DFT results

[PBE0] Al2PAs (No. 8), +1% uniaxial deformation along [100]: theoretical smallest direct gap = 3.091 eV
[DFT-LDA] Zn4MgO5 (No. 160): mean electron mass = 0.16 m_e
[PET-MAD-S 1.6 (machine-learned potential)] BiCd3As (No. 67) (remark: doubtful: it relaxed to a cell whose proportions differ from the given one's by over 8%): shear modulus (Hill average) = 10.03 GPa, Young's modulus (Hill average) = 27.67 GPa
[DFT (PBE)] L12 FePd3: elastic constant C12 = 141.0 GPa, elastic constant C44 = 91.45 GPa, largest spin moment on one atom = 3.293 μB, Poisson's ratio (Hill average) = 0.326, longitudinal speed of sound in a polycrystal = 4.929 km/s, transverse speed of sound in a polycrystal = 2.507 km/s; vs experiment: C44 90 GPa (L12 ordered (Cu3Au type), 80 K), ordered moment 3 μB (for Fe, neutron diffraction)
[rSCAN] TaLi3O4 (No. 31) (remark: doubtful): hole mass (harmonic mean over directions) = 3.599 m_e
[PBE+D3(BJ)] Hf2Zr2SnS10 (P-3m1), -0.75% biaxial strain in the (0001) plane: hole mass (harmonic mean over directions) = 0.698 m_e, energy relative to the unstrained cell = 1.415 meV/atom, mean in-plane stress, positive in tension = -1.246 GPa
[DFT (r2SCAN)] CaCu2O2 (I41/amd), +0.8% uniaxial strain along [110]: theoretical band gap = 1.72 eV
[PET-OMAD-S+D3(BJ) (machine-learned potential)] ZrHfS2Se2 (No. 1), P1 chemical order, 67% hetero-pairs (remark: doubtful: it relaxed to a cell whose proportions differ from the given one's by over 8%): volume = 26.2 Å³/atom